Calculated properties

## Co2P (Fm-3m, no. 225)
GGA-PBE results
E_form: -0.56 eV atom⁻¹
experimental value: Co2P (Pnma): formation enthalpy = -196 kJ/mol (298 K)

## Al5P2As3 (R3m)
SevenNet-l3i5+D3(BJ) (machine-learned potential) results
E_form: -0.50 eV atom⁻¹

## ordered Hf0.5Zr0.5O2 (R-3m, no. 166)
r²SCAN results
remark: doubtful: it includes the strain energy of another functional's geometry
E_form: -3.80 eV atom⁻¹

## TiSi3C4 (P3m1, no. 156)
GGA-PBEsol results
E_form: -0.17 eV atom⁻¹

## ordered Sn0.5Ge0.25Si0.25O2 (Pmmm, no. 47)
GGA-PBE results
E_form: -1.71 eV atom⁻¹

## TiVO4 (I-4m2, no. 119)
GGA-PBE results
remark: doubtful: it includes the strain energy of another functional's geometry
E_form: -2.64 eV atom⁻¹

## ilmenite LiNbO3
GGA-PBEsol results
remark: doubtful: it includes the strain energy of another functional's geometry
E_form: -2.61 eV atom⁻¹
experimental value: LiNbO3 (hexagonal, R3c): formation enthalpy = -1365.2 kJ/mol (298 K)

## Sr3Cr2O5Br2 (I4/mmm)
GGA-PBEsol results
E_form: -2.39 eV atom⁻¹

## ScGa2N3 (P3m1)
LDA results
E_form: -1.14 eV atom⁻¹

## Mg3GeO4 (C2/m)
rev-vdW-DF2 results
E_form: -2.21 eV atom⁻¹

## ReSeTe (P3m1)
PBE+D3(BJ) results
E_form: 0.06 eV atom⁻¹

## InGa2Al3P6 (P31m, no. 157)
PET-MAD-S 1.6 (machine-learned potential) results
E_form: -0.59 eV atom⁻¹

## RuCoSi4 (P4/mmm, no. 123)
r²SCAN results
E_form: -0.35 eV atom⁻¹

## AgAuO2 (P-3m1, no. 164)
PBEsol+D3 results
remark: doubtful: it includes the strain energy of another functional's geometry
E_form: 0.26 eV atom⁻¹

## PbHg2SeTe2 (Imm2, no. 44)
LDA results
E_form: -0.11 eV atom⁻¹

## Sc2Ge2Te5 (P-3m1, no. 164)
vdW-DF results
remark: doubtful: it includes the strain energy of another functional's geometry
E_form: -0.72 eV atom⁻¹

## CoFe (Pmm2)
GGA-PBEsol results
E_form: 0.01 eV atom⁻¹

## BaSrZnAs2 (P3m1, no. 156)
r²SCAN results
remark: doubtful: it includes the strain energy of another functional's geometry
E_form: -0.98 eV atom⁻¹

## CuRhAl (Pmmm)
GGA-PBEsol results
E_form: -0.26 eV atom⁻¹

## Ge7C (P3m1, no. 156)
GGA-PBE results
E_form: 0.37 eV atom⁻¹

## Cs2LaTa2O8 (P4/mmm)
GGA-PBE results
E_form: -2.56 eV atom⁻¹

## VHI (P63/mmc, no. 194)
PET-OMat-S (machine-learned potential) results
E_form: 0.07 eV atom⁻¹

## GaY2N3 (P3m1, no. 156)
GGA-PBEsol results
remark: doubtful: it includes the strain energy of another functional's geometry
E_form: -1.13 eV atom⁻¹

## In3AlN3Sb (Pmm2, no. 25)
GGA-PBEsol results
E_form: 0.00 eV atom⁻¹

## MgZn5Te6 (R3, no. 146)
MACE-MPA-0 (machine-learned potential) results
E_form: -0.56 eV atom⁻¹

## Ge9Sn (Imm2)
r²SCAN results
remark: doubtful: it includes the strain energy of another functional's geometry
E_form: 0.02 eV atom⁻¹

## Al3B5As8 (Cm, no. 8)
PET-MAD-S 1.6 (machine-learned potential) results
E_form: -0.01 eV atom⁻¹

## NaBiO3 (C2/m, no. 12)
LDA results
E_form: -1.19 eV atom⁻¹

## TaVC (P3m1, no. 156)
RPBE results
E_form: -0.53 eV atom⁻¹

## Sr4CoTaO8 (Cmmm, no. 65)
PBE+U results
E_form: -2.99 eV atom⁻¹

## KTaO3 (Cmcm, no. 63)
r²SCAN results
E_form: -2.68 eV atom⁻¹
experimental value: KTaO3 (perovskite, Pm-3m): formation enthalpy = -1408 kJ/mol (powder, calorimetry)

## CuAl3 (Cmmm, no. 65)
r²SCAN results
E_form: -0.05 eV atom⁻¹